[HSE12s] trigonal ZnHg2SSe2 in P3m1, #156: computed electronic band gap = 0.00 eV
[r2SCAN meta-GGA] beta-uranium(V,VI) oxide: computed electronic band gap = 0.57 eV [lab value: U3O8 (Amm2): band gap 1.89 eV (film, UV-vis spectroscopy)]
[evGW0@PBEsol] antipolar orthorhombic zirconium oxide, (001) biaxial strain, ε = +1.6%: computed electronic band gap = 5.35 eV [lab value: unstrained ZrO2 (phase not stated): band gap 5.68 eV]
[DD-r²SCANH] triclinic ordered Na0.25Li0.75O in P1, #1, P1 ordering (remark: doubtful: the cells may differ in a second way, such as a distortion that only some of them made, so their differences needn't come from the stated change): computed electronic band gap = 6.91 eV
[M06-SX] C6H5NO2 in P-1, at 0.5 GPa: computed electronic band gap = 4.83 eV
[HISS] monoclinic NiPtTe10 in C2/m, #12, (001) biaxial strain, ε = -1%: computed electronic band gap = 0.00 eV
[HSE06 hybrid DFT] hexagonal MgY2SnO6 in P-6m2, #187: computed electronic band gap = 2.55 eV
[HSE06 hybrid DFT] rhombohedral PbAl2ZrO6 in R32, #155: computed electronic band gap = 3.31 eV
[mBEEF] orthorhombic SnIn2GeP4 in Fmm2, #42: computed electronic band gap = 0.00 eV
[r²SCAN+D3(BJ)] monoclinic C6H4N2Se in P2_1/c, #14, at 6 GPa: computed electronic band gap = 3.01 eV
[HSE12s] rhombohedral Pd4In3 in R-3, #148, +0.75% strain applied along the [1-100] axis: computed electronic band gap = 0.00 eV
[BEEF-vdW] monoclinic Hf2Zr2Se7Te in Pm, #6, +1.5% strain applied along the [100] axis: computed electronic band gap = 0.00 eV
[HSE06+D3] monoclinic C10H8N2S2 in P2_1/c, #14, at 4.5 GPa: computed electronic band gap = 3.23 eV
[HSE06 hybrid DFT] monoclinic CsRbAgAs in P2_1/m, #11, at the lattice parameters of CsRbAgSb: computed electronic band gap = 1.17 eV
[HSE06 hybrid DFT] trigonal PtAl5 in P-3m1, #164: computed electronic band gap = 0.00 eV
[MGGAC] TiWCSi in R3m, +2.4% biaxial strain in the (0001) plane, other dimensions held: computed electronic band gap = 0.00 eV